DFT results

DFT-LDA gives Si5Ge2Sn3 [Cm] (+3% biaxial strain in the (001) plane) a volume of 24.3 Å^3/atom.
PET-MAD-S 1.6 (machine-learned potential) gives Ti<sub>3</sub>Si<sub>3</sub>N<sub>8</sub> [Pm, No. 6] a volume of 11.9 Å^3/atom.
PBE+D3 gives rock-salt CaO [Fm-3m, No. 225] (at 6 gigapascals) (remark: doubtful) a volume of 13.2 Å^3/atom. When CaO (Fm-3m) at ambient pressure is measured, the volume is 13.91 Å³/atom (diffraction).
MS2 predicts that L21 SnCuNi<sub>2</sub> has an electronic density of states near the Fermi level (within about 0.2 eV) of 0.521 states/eV per atom and an average electron speed at the Fermi level of 6.469 10⁵ m/s.